{"compound": "Li3BiS3", "space_group": "R3c", "system": "at a pressure of 15 GPa", "method": "DFT (PBEsol)", "unit-cell edge length a [Å]": 9.930, "lattice parameter c [Å]": 7.168, "calculated density [g/cm^3]": 5.306, "average nearest-neighbor distance ⟨d_NN⟩ [Å]": 2.366, "shortest S–neighbor distance in the first coordination shell [Å]": 2.329, "maximum first-shell S–neighbour separation r_max [Å]": 2.588}
{"compound": "PtBi2", "space_group": "P-3m1", "system": "started as P-3m1", "method": "DFT (r2SCAN)", "near-Fermi-level density of states (DOS, window half-width ≈ 0.2 eV) [states/eV per atom]": 0.588}
{"compound": "Nb2CN", "space_group": "R-3m", "system": "-2.25% biaxial strain in the (0001) plane", "method": "DFT (PBE)", "near-Fermi-level density of states (DOS, window half-width ≈ 0.4 eV) [states/eV per atom]": 0.408}
{"compound": "Cr3Si", "space_group": "Fm-3m", "method": "PET-OMat-S (machine-learned potential)", "E_form [eV/atom]": -0.17, "experiment": "Cr3Si (cubic, Pm-3n): formation enthalpy = -33.7 kcal/mol"}
{"compound": "MgCdPI", "space_group": "P3m1", "system": "+0.5% biaxial strain in the (0001) plane", "method": "DFT (LDA)", "theoretical min. direct gap [eV]": 0.332}
{"compound": "PbRuO3", "space_group": "Pm-3m", "system": "on the lattice of BaRuO3", "method": "DFT (r2SCAN)", "electronic DOS g(E_F) [states/eV per atom]": 0.261, "degree of spin polarisation around E_F [%]": -59.74, "maximum local spin moment [μ_B]": 1.311}
{"compound": "VZrCN", "space_group": "R3m", "method": "DFT (PBEsol)", "average volume per atom [Å^3/atom]": 10.5}
{"compound": "InAlO3", "space_group": "P63/mmc", "method": "HSE06@PBE", "theoretical energy gap [eV]": 4.20}
{"compound": "LaYFe2O6", "space_group": "P4/mmm", "method": "DFT (PBE)", "total magnetic moment per atom [μB/atom]": 0.58}
{"compound": "LiGaO2", "space_group": "P41212", "system": "constrained to the LiInO2 lattice", "method": "DFT (r2SCAN)", "theoretical min. direct gap [eV]": 3.267, "experiment": "unstrained LiGaO2 (Pna21): band gap = 5.6 eV (powder, optical band gap)"}
{"compound": "CaCdAsBr", "space_group": "P-6m2", "method": "MACE-MPA-0 (machine-learned potential)", "bulk modulus [GPa]": 39}
{"compound": "In3GaN4", "space_group": "Cm", "system": "biaxial ε_∥ = +2.4%, (100) plane", "method": "GFN1-xTB (tight binding)", "E_strain [meV per atom]": 8.330, "direction-averaged in-plane stress σ_ip (positive for tension) [GPa]": 3.345}
{"compound": "Lu5Fe19C6", "space_group": "P6/mmm", "method": "DFT (PBE)", "maximum local spin moment [μ_B]": 2.510}
{"compound": "GeSiO4", "space_group": "Cmmm", "system": "at 6 GPa", "method": "rigid-ion Morse (force field)", "average volume per atom [Å^3/atom]": 8.7}
{"compound": "TiSn4S9Se", "space_group": "P3m1", "method": "DFT (r2SCAN)", "remark": "doubtful: it includes the strain energy of another functional's geometry", "E_form [eV/atom]": -0.66}
{"compound": "CoNbSe4", "space_group": "P-6m2", "system": "-1.5% biaxial strain in the (0001) plane", "method": "DFT (LDA)", "near-Fermi-level density of states (DOS, window half-width ≈ 0.2 eV) [states/eV per atom]": 0.728}